Computed values

Within RPBE, the iron rhenium sulfide FeReS$_4$ in P2/m is found to have a density of states within about 0.2 eV of the Fermi energy of 0.303 states/eV per atom.

Within GGA-PBE, the Fe-Ni compound FeNi in R-3m is found to have a density of states within about 0.2 eV of the Fermi energy of 0.914 states/eV per atom, an average electron speed at the Fermi level of 3.434 10⁵ m/s, a spin polarization ratio near the Fermi energy of -61.37 %, a highest spin magnetic moment among all atomic sites of 2.564 μ_B and a relative energy E$_{rel}$ vs. the CsCl-type polymorph of -73.59 meV atom⁻¹. In the lab, Fe0.5Ni0.5 (alloy, Fm-3m) shows an ordered moment of 2.6 μB (for Fe, neutron diffraction and magnetometry).

Within GGA-PBEsol, Pt$_3$Se$_4$Te$_2$ in P-3m1 (remark: doubtful: the k-mesh, or the interpolation on it, may be too coarse) is found to have a density of states within about 0.2 eV of the Fermi energy of 0.303 states/eV per atom.

Within revTPSS, the indium aluminum antimonide InAlSb$_2$ in Pmm2 is found to have a density of states within about 0.2 eV of the Fermi energy of 0.422 states/eV per atom and an average electron speed at the Fermi level of 9.587 10⁵ m/s.

the hafnium titanium silicide HfTiSi$_2$ in Pmn2$_1$ (uniaxial strain ∥ [100]: +2%, transverse dimensions constant) was studied in GGA-PBEsol, where its density of states within about 0.2 eV of the Fermi energy equals 0.268 states/eV per atom, its E(ε) − E(0) equals 4.917 meV atom⁻¹ and its σ (uniaxial, tension positive) equals 5.179 GPa.

Within WC, the Ta-Al compound TaAl$_3$ in P4/mmm is found to have a density of states within about 0.2 eV of the Fermi energy of 0.413 states/eV per atom and an average electron speed at the Fermi level of 5.903 10⁵ m/s.

Within PW91, vacancy-ordered double perovskite Cs$_2$WCl$_6$ is found to have a density of states within about 0.2 eV of the Fermi energy of 1.471 states/eV per atom.

Within GGA-PBE, the gallium antimonide GaSb in P4/mmm (lattice fixed to that of AlSb) is found to have a density of states within about 0.2 eV of the Fermi energy of 0.529 states/eV per atom and an average electron speed at the Fermi level of 12.61 10⁵ m/s.

HgSn$_4$S$_2$Te$_3$ in I4mm (pressurized to 1 GPa) was studied in LDA, where its density of states within about 0.2 eV of the Fermi energy equals 0.264 states/eV per atom.

Within GGA-PBE, W$_2$GeSi$_3$ in Cm (ε$_{biax}$ = -1.2% in the (001) plane) is found to have a density of states within about 0.2 eV of the Fermi energy of 0.121 states/eV per atom, an E(ε) − E(0) of 6.379 meV atom⁻¹ and a direction-averaged in-plane stress σ$_{ip}$ (positive for tension) of -6.097 GPa.

Within GGA-PBEsol, the bismuth ruthenium cobalt oxide Bi$_2$RuCoO$_6$ in P4/mmm is found to have a density of states within about 0.2 eV of the Fermi energy of 0.705 states/eV per atom, a spin polarization ratio near the Fermi energy of -41.25 % and a highest spin magnetic moment among all atomic sites of 1.831 μ_B.

Within r²SCAN, the iron vanadium oxide FeVO$_3$ in R3c (ε$_{biax}$ = -3% in the (0001) plane) is found to have a density of states within about 0.2 eV of the Fermi energy of 0.807 states/eV per atom, a spin polarization ratio near the Fermi energy of 24.45 %, a highest spin magnetic moment among all atomic sites of 3.832 μ_B and a direction-averaged in-plane stress σ$_{ip}$ (positive for tension) of -11.17 GPa.

Within GGA-PBEsol, the Pt-Ni-Al compound PtNiAl$_2$ in Pmn2$_1$ (ε$_{biax}$ = -2% in the (100) plane) is found to have a density of states within about 0.2 eV of the Fermi energy of 0.338 states/eV per atom, an E(ε) − E(0) of 7.732 meV atom⁻¹ and a direction-averaged in-plane stress σ$_{ip}$ (positive for tension) of -4.746 GPa.

KMnO2 in I-42d was studied in GGA-PBE (remark: doubtful), where its density of states within about 0.2 eV of the Fermi energy equals 0.247 states/eV per atom.

the Ni-Pt compound NiPt in P-3m1 was studied in LAK, where its density of states within about 0.2 eV of the Fermi energy equals 0.782 states/eV per atom, its average electron speed at the Fermi level equals 4.035 10⁵ m/s, its spin polarization ratio near the Fermi energy equals -53.23 % and its highest spin magnetic moment among all atomic sites equals 1.175 μ_B. In the lab, Ni0.5Pt0.5 (alloy, Fm-3m) shows an ordered moment of 0.28 μB (for Ni, magnetic diffuse neutron scattering).

the barium titanium oxide BaTi$_3$O$_6$ in P4/mmm was studied in r2SCAN+rVV10, where its density of states within about 0.2 eV of the Fermi energy equals 0.275 states/eV per atom, its spin polarization ratio near the Fermi energy equals 57.12 % and its highest spin magnetic moment among all atomic sites equals 1.615 μ_B.

Within AM05, TiTaSiGe in Pmmm (ε$_{biax}$ = -4.5% in the (001) plane) (remark: doubtful: the average over energy may be far from the value at the Fermi level itself, and can even change the other way) is found to have a density of states within about 0.2 eV of the Fermi energy of 0.528 states/eV per atom.

NbTi$_3$Si$_2$Ge$_2$ in Pmmm was studied in GGA-PBE, where its density of states within about 0.2 eV of the Fermi energy equals 0.617 states/eV per atom.

the Ta-Rh-Pt compound Ta$_6$RhPt in P4/mmm was studied in PBEsol+SOC, where its density of states within about 0.2 eV of the Fermi energy equals 0.833 states/eV per atom.

RuPt in P-6m2 (at 8 GPa) was studied in LDA, where its density of states within about 0.2 eV of the Fermi energy equals 1.259 states/eV per atom and its average electron speed at the Fermi level equals 3.901 10⁵ m/s.

Within revTPSS, the W-Ag compound WAg$_3$ in I4/mmm is found to have a density of states within about 0.2 eV of the Fermi energy of 0.970 states/eV per atom and an average electron speed at the Fermi level of 2.213 10⁵ m/s.

α-Fe was studied in GGA-PBE, where its density of states within about 0.2 eV of the Fermi energy equals 0.988 states/eV per atom, its average electron speed at the Fermi level equals 3.820 10⁵ m/s, its spin polarization ratio near the Fermi energy equals 44.99 %, its highest spin magnetic moment among all atomic sites equals 2.284 μ_B, its modulus of rigidity (Hill average) equals 77.83 GPa and its isotropic Young's modulus in the Voigt–Reuss–Hill (VRH) scheme equals 204.5 GPa. As measured, it has an ordered moment of 2.2 μB (for Fe, polarized neutron diffraction), a shear modulus of 83 GPa (298 K) and a Young's modulus of 212 GPa (polycrystal, 293 K, flexural resonance).

Within LDA, PbZnSSe in P-6m2 (remark: doubtful) is found to have a density of states within about 0.2 eV of the Fermi energy of 0.288 states/eV per atom.

Within LAK, the tantalum tungsten nitride Ta$_4$WN$_5$ in P-6m2 (uniaxial strain ∥ [0001]: +2%, transverse dimensions constant) is found to have a density of states within about 0.2 eV of the Fermi energy of 0.237 states/eV per atom.

Within GGA-PBEsol, orthorhombic NiGe in Pnma (+1.6% biaxial strain in the (001) plane, other dimensions held) is found to have a density of states within about 0.2 eV of the Fermi energy of 0.297 states/eV per atom.

Within SCAN, RuIr in P-6m2 (remark: doubtful) is found to have a density of states within about 0.2 eV of the Fermi energy of 0.831 states/eV per atom.

Within GGA-PBE, the hafnium tungsten vanadium carbide HfWVC$_2$ in R3m is found to have a density of states within about 0.2 eV of the Fermi energy of 0.315 states/eV per atom.

Within revTPSS, tetragonal CrB in I4$_1$/amd is found to have a density of states within about 0.2 eV of the Fermi energy of 0.510 states/eV per atom.

Mg2Al5 in I4/mmm (-2.4% uniaxial strain along [110]) was studied in GGA-PBEsol, where its density of states within about 0.2 eV of the Fermi energy equals 0.392 states/eV per atom, its E(ε) − E(0) equals 2.511 meV atom⁻¹ and its σ (uniaxial, tension positive) equals -2.361 GPa.

W2MoSi6 in Fmmm (+1.6% uniaxial strain along [010]) was studied in r²SCAN, where its density of states within about 0.2 eV of the Fermi energy equals 0.077 states/eV per atom.

Within RPBE, δ2-MoN (ε_[1-100] = -2%, uniaxial) (remark: doubtful: the k-mesh, or the interpolation on it, may be too coarse) is found to have a density of states within about 0.2 eV of the Fermi energy of 0.480 states/eV per atom and an average electron speed at the Fermi level of 6.829 10⁵ m/s.

Within LDA, the zirconium tungsten titanium silicide ZrW$_2$TiSi$_4$ in Pmm2 (pressurized to 4 GPa) is found to have a density of states within about 0.2 eV of the Fermi energy of 0.372 states/eV per atom.